First-principles data

We ran r2SCAN+D3(BJ) on NbMoSe4 (space group #8) (+1.5% uniaxial strain along [100]) and found that its length of lattice vector a is 13.00 angstrom, its unit cell dimension b is 3.386 angstrom, its lattice constant c is 5.869 angstrom, its mass density is 6.575 g/cc, its avg. NN distance rNN is 2.547 angstrom and its minimum first-shell distance around Nb is 2.570 angstrom.
When AlGaB4N6 (space group #6) (-3% biaxial strain in the (001) plane) is calculated with CHGNet 0.3.0 (machine-learned potential), the volume is 7 Å^3/atom.
When wurtzite ZnO (space group P63mc) (+0.5% uniaxial strain along [0001]) is calculated with Tersoff (force field), the strain energy per atom is 0.136 meV per atom and the uniaxial stress (tension positive) is 0.742 GPa.
We ran SevenNet-l3i5 (machine-learned potential) on TiMo (space group #65) (remark: without LO-TO splitting) and found that its highest phonon wavenumber at q = 0 (without LO–TO splitting) is 225 cm⁻¹.
We ran PBE+rVV10L on Zr4C3N (space group #166) (-2.25% biaxial strain in the (0001) plane) and found that its electronic DOS in a window of about ±0.2 eV centered on the Fermi energy is 0.184 states/eV per atom, its strain energy per atom is 22.01 meV per atom and its average in-plane stress (tensile positive) is -12.38 GPa.
We ran SevenNet-l3i5 (machine-learned potential) on Sr2LaNbO6 (space group #123) and found that its softest optical mode frequency at q = 0 (negative if unstable) is -315.5 cm⁻¹.
When Al2B4N5P (space group P3m1) is calculated with PBE+D3(BJ) (remark: doubtful: the k-mesh, or the interpolation on it, may be too coarse), the electronic DOS in a window of about ±0.4 eV centered on the Fermi energy is 0.166 states/eV per atom.
When Rb2Ge2Cl3Br3 (space group #115) is calculated with DFT-PBEsol, the hole effective mass (harmonic mean over directions) is 0.035 m_e.
When LiCuHgI4 (space group #16) is calculated with optB88-vdW+U, the hole effective mass (harmonic mean over directions) is 0.576 m_e.
We ran DFT-PBEsol on Sr2TaSnO6 (space group P4/mmm) and found that its formation enthalpy is -2.6 eV per atom.
When bcc Nb is calculated with MACE-MPA-0 (machine-learned potential), the elastic stiffness coefficient c11 is 233.4 GPa, the elastic stiffness coefficient c12 is 120.2 GPa and the elastic stiffness coefficient c44 is -16.70 GPa. Experimentally, it has a C11 of 245 GPa (bcc), a C12 of 134.5 GPa (bcc, single crystal, 300 K) and a C44 of 29 GPa (bcc, single crystal, 300 K, adiabatic).
When ScCo4Si (space group P-6m2) (-2.4% biaxial strain in the (0001) plane) is calculated with DFT-PBEsol, the electronic DOS in a window of about ±0.2 eV centered on the Fermi energy is 1.222 states/eV per atom, the spin polarization near the Fermi level is -51.21 % and the maximum spin magnetic moment on a single atom is 1.138 Bohr magnetons.
When cubic ReO3 (started as Im-3) is calculated with MACE-MPA-0 (machine-learned potential), the volume is 14 Å^3/atom. In experiments on it, the volume is 13.02 Å³/atom (diffraction).
When WReS3Se (space group P3m1) is calculated with PBE+D3(BJ), the mass density is 8.566 g/cc, the avg. NN distance rNN is 2.421 angstrom, the length of lattice vector a is 3.135 angstrom, the lattice constant c is 12.42 angstrom and the avg. NN distance at the Re site (6 neighbors) is 2.474 angstrom.
When Ge2Si9C (space group P3m1) is calculated with DFT-PBE, the electronic DOS in a window of about ±0.4 eV centered on the Fermi energy is 0.076 states/eV per atom.
We ran MACE-MPA-0 (machine-learned potential) on Ga4AsSb3 (space group #42) (Amm2 order with 50% unlike pairs) and found that its volume is 28 Å^3/atom.
We ran DFT-PBE on Al4As3P (space group #215) and found that its mass density is 3.306 g/cc, its avg. NN distance rNN is 2.434 angstrom, its length of lattice vector a is 5.674 angstrom and its avg. NN distance at the Al site (4 neighbors) is 2.457 angstrom.
When ZrGeSi2O8 (space group P3) (at 2 GPa) is calculated with MACE-MPA-0 (machine-learned potential), the volume is 18 Å^3/atom.
We ran DFT-r2SCAN on Ti2CN (space group #59) (+0.8% uniaxial strain along [010]) and found that its calculated bandgap energy is 0.0 eV.
We ran SevenNet-l3i5 (machine-learned potential) on LaScSi2O7 (space group #5) and found that its softest optical mode frequency at q = 0 (negative if unstable) is 75.86 cm⁻¹.
We ran DFT-PBE on SrPd2As2 (space group #139) and found that its electronic DOS in a window of about ±0.2 eV centered on the Fermi energy is 0.405 states/eV per atom, its unscreened plasma energy averaged over polarisation directions is 4.805 eV, its intraband plasma frequency ωp (E ∥ ab) is 4.223 eV, its bare c-axis plasma frequency ωp,c is 5.796 eV, its (ρλ)_avg over directions is 14.50 10⁻¹⁶ Ω m² and its (ρλ)_ab is 18.11 10⁻¹⁶ Ω m².
We ran SevenNet-l3i5 (machine-learned potential) on WGeNi (space group I4mm) and found that its formation enthalpy is 0.1 eV per atom.
When GeVCSn (space group #25) is calculated with DFT-PBE, the length of lattice vector a is 3.349 angstrom, the unit cell dimension b is 3.772 angstrom, the lattice constant c is 6.040 angstrom, the mass density is 5.534 g/cc and the avg. NN distance rNN is 2.141 angstrom.
When AgCrMn3O8 (space group C2/m) is calculated with DFT-PBE, the hole effective mass (harmonic mean over directions) is 2.377 m_e and the maximum spin magnetic moment on a single atom is 2.921 Bohr magnetons.
We ran PET-OMat-S (machine-learned potential) on Ru3Co6Cu5 (space group P3m1) and found that its volume is 12 Å^3/atom.
We ran DFT-PBEsol on CdAl2Se4 (space group Fd-3m) and found that its mass density is 5.051 g/cc, its avg. NN distance rNN is 2.572 angstrom, its length of lattice vector a is 10.82 angstrom and its avg. NN distance at the Al site (6 neighbors) is 2.568 angstrom. Experiment gives CdAl2Se4 (Fd-3m) a density of 5.13 g/cm³ (spinel, metastable high-pressure phase, X-ray density) and a = 10.77 Å (spinel, high-pressure phase, made at 4.5 GPa and 400 C).
We ran HSE06@PBE on InAlN2 (space group #156) (+3% uniaxial strain along [0001], other dimensions held) and found that its calculated smallest valence-to-conduction band gap at the same k-point is 1.099 eV. Experimentally, Al0.5In0.5N (alloy, wurtzite, P63mc) has an optical gap of 2.56 eV (film, sputtered on sapphire, degenerate n-type 10^20-10^21 cm-3, Burstein-Moss shifted).
When GeIn2S2Te2 (space group #44) is calculated with DFT (LDA) (remark: doubtful: it includes the strain energy of another functional's geometry), the formation enthalpy is -0.2 eV per atom.
We ran r2SCAN+rVV10 on Co3Ni2 (space group C2/m) and found that its electronic DOS in a window of about ±0.2 eV centered on the Fermi energy is 0.759 states/eV per atom, its spin polarization near the Fermi level is -64.54 % and its maximum spin magnetic moment on a single atom is 1.899 Bohr magnetons.
We ran DFT-PBE on ScSi2TaO8 (space group #119) (-2% uniaxial strain along [001]) and found that its conduction-band effective mass is 1.94 m_e.
When BC2O (space group #25) is calculated with MS2, the electronic DOS in a window of about ±0.2 eV centered on the Fermi energy is 0.146 states/eV per atom.
When InGaSe2 (space group #160) (at 4 GPa) is calculated with rVV10 (remark: doubtful: the gap is so narrow that the bands may be crossed or inverted), the calculated bandgap energy is 0.1 eV.